DFT results

Bi2BaSe6 (No. 162) / HISS / calculated energy band gap: 0.00 eV
GaLuB2O6 (No. 148) / rSCAN / calculated energy band gap: 5.58 eV
Ga4RhIr (No. 123) / GGA-PBEsol / calculated energy band gap: 0.00 eV
stannite CdCu2GeSe4, under biaxial strain of +1% in the (001) plane / PBEsol+D3(BJ) / calculated energy band gap: 0.00 eV; vs measured: unstrained CdCu2GeSe4 (α, stannite type, I-42m): band gap = 1.2 eV
AlRb3F6 (No. 139), at the lattice parameters of Cs3AlF6 / r²SCAN0 / calculated energy band gap: 8.18 eV
Ni5Cr (No. 123) / r²SCAN / calculated energy band gap: 0.00 eV
PrPd2In (Fm-3m), on the lattice of PrAg2In / OFR2 / calculated energy band gap: 0.00 eV
Re4NbTa2 (No. 12) / HSE12s / calculated energy band gap: 0.00 eV
Gd2S3-type Y2O3 (Pnma), at 5 GPa / HSE / calculated energy band gap: 4.26 eV; vs measured: Y2O3 (Ia-3) at ambient pressure: band gap = 5.6 eV (approximate)
PtTi3Si4 (No. 6), -0.75% uniaxial strain parallel to [001] / LDA / calculated energy band gap: 0.00 eV
ordered Pd5Se0.5S3.5 (No. 1) / HSE / calculated energy band gap: 0.00 eV
Pb4SnS5 (R-3m) / r²SCAN / calculated energy band gap: 0.42 eV; vs measured: Pb0.8Sn0.2S (alloy, Pnma): band gap = 1.22 eV (295 K, diffuse reflectance)
Ni4Y2MgSi3 (No. 115), under biaxial strain of +0.5% in the (110) plane / GGA-PBEsol / calculated energy band gap: 0.00 eV
C4H20Cl6Ir2O6 (P-1) / rev-vdW-DF2 / calculated energy band gap: 2.06 eV
InGa3P4 (P3m1), -3% biaxial strain in the (10-10) plane / GAM / calculated energy band gap: 1.04 eV
Ag3ScAs2O8 (No. 12), under biaxial strain of +0.8% in the (100) plane / DD-PBE0 / calculated energy band gap: 3.11 eV
GaScCl6 (No. 5) / evGW@r²SCAN / calculated energy band gap: 7.38 eV
CrCa2O3Cl (No. 129) / rVV10 / calculated energy band gap: 0.86 eV
CoMnO4 (No. 4) / HSE06+D3(BJ) (remark: doubtful) / calculated energy band gap: 2.12 eV
GaKGeO4 (No. 82), I-4 ordered phase, 33% dissimilar pairs / HSE / calculated energy band gap: 3.90 eV
In3Y4BN8 (P3m1), at 5 GPa / PBE0 / calculated energy band gap: 1.92 eV
InB4NP4 (No. 160), at the lattice parameters of GaB4NP4 / HISS / calculated energy band gap: 0.00 eV
CH4N2Se (No. 26), at the lattice parameters of CH4N2S / rVV10 (remark: doubtful: a control may not isolate what it is meant to, or may not be quite as described) / calculated energy band gap: 2.62 eV
Cd2TeSO8 (No. 115), at the lattice parameters of Mg2TeSO8 / HSE / calculated energy band gap: 5.14 eV
VBSe (No. 166), at the lattice parameters of NbBSe / MS-B86bl / calculated energy band gap: 0.00 eV
ordered Li0.5Na0.5PbCl3 (No. 146), R3 ordered phase, 100% dissimilar pairs / HSE / calculated energy band gap: 4.78 eV
Mn12La (No. 139) / GGA-PBEsol (remark: doubtful) / calculated energy band gap: 0.00 eV
PtCoNb6 (No. 200) / mTASK / calculated energy band gap: 0.00 eV
Ir4MnSc (No. 216), at the lattice parameters of ScMnNi4 / GGA-PBEsol / calculated energy band gap: 0.00 eV
ordered Sc2Cd0.5Zn0.5Cu (No. 166), under biaxial strain of +1.5% in the (0001) plane / HSEsol+SOC / calculated energy band gap: 0.00 eV
InCd2AgSe4 (No. 8) / HSEsol / calculated energy band gap: 0.61 eV
Ge2Te3 (No. 162), +1.5% axial strain along [0001] at fixed cross-section / HSE / calculated energy band gap: 0.00 eV